Y2ScInN4 in R-3m / vdW-DF-cx (remark: doubtful: it includes the strain energy of another functional's geometry) / E_form: -1.46 eV atom⁻¹
Fe3Gd2Si6 in Cmmm, No. 65 / PBE+U / E_form: -0.37 eV atom⁻¹
GaInAsSb in R3m / PBE (remark: doubtful: it includes the strain energy of another functional's geometry) / E_form: -0.18 eV atom⁻¹
WNbTiN3 in Pm, No. 6 / PBEsol / E_form: -1.28 eV atom⁻¹
Li2CuO2 (lithium cuprate) in C2/c, No. 15 / revPBE (remark: doubtful: it includes the strain energy of another functional's geometry) / E_form: -1.05 eV atom⁻¹ [observed: Li2CuO2 (Immm): formation enthalpy -780.6 kJ/mol (powder, 298 K, HCl solution calorimetry at room temperature)]
TiCsF3 in Pm-3m, No. 221 / PBEsol / E_form: -2.78 eV atom⁻¹
Ta3NbCo8 in P3m1 / LAK (remark: doubtful: it includes the strain energy of another functional's geometry) / E_form: 0.03 eV atom⁻¹
HfZrCoP in Pm / PBEsol (remark: doubtful: it includes the strain energy of another functional's geometry) / E_form: -1.01 eV atom⁻¹
NbInS4 in I-4, No. 82 / MACE-MPA-0 (machine-learned potential) / E_form: -0.63 eV atom⁻¹
Zr3Co3Ge2Si in P-6 / LDA (remark: doubtful: it includes the strain energy of another functional's geometry) / E_form: -0.80 eV atom⁻¹
LiPd in P-6m2 / SevenNet-l3i5 (machine-learned potential) / E_form: -0.44 eV atom⁻¹
Al6InP5As2 in Imm2, No. 44 / PBEsol / E_form: -0.48 eV atom⁻¹
CaCdAsCl in P-6m2 / PBEsol / E_form: -1.07 eV atom⁻¹
ZnPb2S2Se in I-4m2, No. 119 / MS2 (remark: doubtful: it includes the strain energy of another functional's geometry) / E_form: -0.36 eV atom⁻¹
PdAgCuBi in P3m1 / PBE (remark: doubtful: it includes the strain energy of another functional's geometry) / E_form: 0.21 eV atom⁻¹
PbCdAg2 in F-43m, No. 216 / PET-OMat-S (machine-learned potential) / E_form: 0.11 eV atom⁻¹
Zn4CdMgS6 in R3m, No. 160 / PET-OMat-S (machine-learned potential) / E_form: -0.87 eV atom⁻¹
Zr2GeSiO8 in Cmm2, No. 35 / RPBE (remark: doubtful: it includes the strain energy of another functional's geometry) / E_form: -2.45 eV atom⁻¹
PdNi5 in P-3m1, No. 164 / MACE-MPA-0 (machine-learned potential) / E_form: 0.07 eV atom⁻¹
NaNbO2 in P3m1 / PW91 / E_form: -1.79 eV atom⁻¹
In2Zn2O5 in P63/mmc, No. 194 / SevenNet-l3i5 (machine-learned potential) / E_form: -1.44 eV atom⁻¹
Fe2CaSe4 in Fd-3m, No. 227 / MACE-MPA-0 (machine-learned potential) (remark: not the ground state) / E_form: -0.50 eV atom⁻¹
AlSc2N3 in P-3m1, No. 164 / PBE (remark: doubtful: it includes the strain energy of another functional's geometry) / E_form: -1.60 eV atom⁻¹
Cu2Pt3Co3 in R3m, No. 160 / revPBE (remark: doubtful: it includes the strain energy of another functional's geometry) / E_form: 0.01 eV atom⁻¹
CoNiAl in I4mm / PBE (remark: doubtful: it includes the strain energy of another functional's geometry) / E_form: -0.28 eV atom⁻¹
PbBaGe2O6 in P4/mmm, No. 123 / PBEsol / E_form: -1.83 eV atom⁻¹
ScYLa2O6 in P3m1, No. 156 / SevenNet-l3i5 (machine-learned potential) / E_form: -3.38 eV atom⁻¹
Au4BaSb2 in R-3m, No. 166 / RPBE+D3 (remark: doubtful: it includes the strain energy of another functional's geometry) / E_form: -0.32 eV atom⁻¹
Au3NaS2 in C2/m, No. 12 / PET-MAD-S 1.6 (machine-learned potential) / E_form: -0.32 eV atom⁻¹
tetragonal silicon disulfide in I-42d, No. 122 / PBE+D3(BJ) / E_form: -0.74 eV atom⁻¹ [observed: SiS2 (Ibam): formation enthalpy -250.6 kJ/mol (298 K)]
1T-SnSSe / PW91 (remark: doubtful: it includes the strain energy of another functional's geometry) / E_form: -0.34 eV atom⁻¹
Al4TeSe2S in P3m1 / LDA / E_form: -0.62 eV atom⁻¹